* low cristobalite (silica), -1.5% biaxial strain in the (001) plane: GGA-PBEsol direction-averaged optical dielectric constant 2.301, zero-frequency electronic refractive index (directional average) 1.517, signed birefringence (nε − nω) -0.001 [measured: unstrained SiO2 (P41212): electronic permittivity = 2.2 (along c); unstrained SiO2 (low-cristobalite, P41212): refractive index = 1.484 (at 589 nm, 298 K, synthetic, mean index, white light, immersion); unstrained SiO2 (β-cristobalite (low), P41212): size of the birefringence = 0.003 (at 589 nm)]
* CaCN2 [R-3m]: GGA-PBEsol direction-averaged optical dielectric constant 3.387, zero-frequency electronic refractive index (directional average) 1.840, signed birefringence (nε − nω) 0.503
* ordered InP0.75As0.25 [Amm2, no. 38]: r²SCAN (remark: doubtful) direction-averaged optical dielectric constant 10.42, zero-frequency electronic refractive index (directional average) 3.229
* InAlN2 [P3m1]: GGA-PBEsol (remark: doubtful) direction-averaged optical dielectric constant 6.411
* SnO2 (tin dioxide) [P6_3mc, no. 186], +3% biaxial strain in the (0001) plane: PBE+D3(BJ) (remark: doubtful) direction-averaged optical dielectric constant 4.901 [measured: unstrained SnO2 (P42/mnm): electronic permittivity = 4.05 (average over crystal directions)]
* KBr (potassium bromide) [F-43m, no. 216]: BLYP direction-averaged optical dielectric constant 1.992, zero-frequency electronic refractive index (directional average) 1.411, signed birefringence (nε − nω) 0.000 [measured: KBr (Fm-3m): refractive index = 1.56 (at 587.6 nm, 295 K); KBr (NaCl type, Fm-3m): electronic permittivity = 2.33]
* NaBr (sodium bromide) [F-43m, no. 216]: GGA-PBEsol direction-averaged optical dielectric constant 2.356, zero-frequency electronic refractive index (directional average) 1.535, signed birefringence (nε − nω) 0.000 [measured: NaBr (Fm-3m): refractive index = 1.6412 (at 589.3 nm); NaBr (rocksalt, Fm-3m): electronic permittivity = 2.6 (long-wavelength electronic)]
* ordered Sc0.5In0.5N [R-3m, no. 166], at 8 GPa: GGA-PBEsol direction-averaged optical dielectric constant 9.026, zero-frequency electronic refractive index (directional average) 3.004, signed birefringence (nε − nω) -0.087
* Al2Ga2InN5 [R3m, no. 160]: GGA-PBEsol (remark: doubtful) direction-averaged optical dielectric constant 5.934, zero-frequency electronic refractive index (directional average) 2.436
* WSSe [Pm]: PBE+D3(BJ) (remark: doubtful) direction-averaged optical dielectric constant 12.40, zero-frequency electronic refractive index (directional average) 3.521
* ordered MgSe0.4Te0.6 [C2/m, no. 12], +3.38% shear strain between [100] and [010]: GGA-PBE (remark: doubtful) direction-averaged optical dielectric constant 8.024, zero-frequency electronic refractive index (directional average) 2.833
* Be3Na2S4 [P-6m2, no. 187]: PBE+D3 direction-averaged optical dielectric constant 3.772, zero-frequency electronic refractive index (directional average) 1.942, signed birefringence (nε − nω) -0.327
* zinc-blende CdS [F-43m], +1.5% biaxial strain in the (111) plane, other dimensions held: GGA-PBEsol (remark: doubtful) direction-averaged optical dielectric constant 6.567, zero-frequency electronic refractive index (directional average) 2.563 [measured: unstrained CdS (hawleyite, F-43m): refractive index = 2.5 (at 589 nm); unstrained CdS (zincblende, F-43m): electronic permittivity = 5.27]
* Al3As2Sb [Imm2, no. 44], -1% biaxial strain in the (001) plane: GGA-PBEsol (remark: doubtful) direction-averaged optical dielectric constant 10.53
* β-germanium nitride, started as P63/m: GGA-PBE direction-averaged optical dielectric constant 5.017
* sphalerite (zinc sulfide), +2.4% biaxial strain in the (001) plane, other dimensions held: GGA-PBE direction-averaged optical dielectric constant 5.983, zero-frequency electronic refractive index (directional average) 2.446 [measured: unstrained ZnS (F-43m): electronic permittivity = 5.13; unstrained ZnS (sphalerite, F-43m): refractive index = 2.35 (at 589 nm)]